Simulation summary

CuBS2 in I-42d, As substituting for Cu, 1 in 10 | revPBE0 | calculated width of the largest electronic gap close to E_F 2.396 eV | calculated HOMO-LUMO energy gap ΔE_HL 2.396 eV [lab value: CuBS2 (I-42d): optical gap = 3.61 eV (at an unstated temperature, by diffuse reflectance, on a powder)]
GaPSe4 in No. 112, Te(Se) defect, 1 in every 32 substituted | LDA | calculated width of the largest electronic gap close to E_F 1.210 eV | calculated HOMO-LUMO energy gap ΔE_HL 1.210 eV
SrMg5Se2S4 in No. 5 | SCAN+rVV10 | electron effective mass 0.44 m_e
Ba5Al6 in No. 187, K(Ba) defect (5-fold site), 1 in every 15 substituted | rev-vdW-DF2 | density of states within about 0.4 eV of the Fermi energy 0.636 states/eV per atom